Computed values

Task: estimate the PBE+D3(BJ) result for In2Ga2Se3Te [Cm].
Answer: cell parameter a 16.50 Å, unit-cell edge length b 3.989 Å, unit-cell edge length c 6.926 Å, ρ 5.400 g/cc, mean distance to the closest neighbouring atom 2.556 Å and cell angle beta (conventional cell) 98.22 degrees

Q: What does PBEsol give for AgCu2Sn [Pmn2_1]?
A: The cell parameter a is 4.438 Å, the unit-cell edge length b is 5.024 Å, the unit-cell edge length c is 5.514 Å, the ρ is 9.554 g/cc, the mean distance to the closest neighbouring atom is 2.706 Å and the d_min(Cu–first shell) is 2.685 Å.

Task: estimate the r²SCAN result for TaNbAs2 [Imm2] ((100) plane strained biaxially by +0.8%).
Answer: cell parameter a 3.418 Å, unit-cell edge length b 3.486 Å, unit-cell edge length c 11.85 Å, ρ 9.971 g/cc, mean distance to the closest neighbouring atom 2.626 Å and d_min(As–first shell) 2.624 Å

Task: estimate the PBE result for AlB2-type YB2 [P6/mmm] ((0001) plane strained biaxially by +2.4%).
Answer: cell parameter a 3.371 Å, unit-cell edge length c 3.813 Å, ρ 4.889 g/cc, mean distance to the closest neighbouring atom 2.206 Å, d_min(Y–first shell) 2.725 Å and longest Y bond length in the first coordination shell 2.725 Å
In experiments on unstrained YB2 (AlB2 type, P6/mmm), the density is 5.05 g/cm³ (calculated from the unit cell). In experiments on unstrained YB2 (P6/mmm), a = 3.304, c = 3.846 Å (diffraction).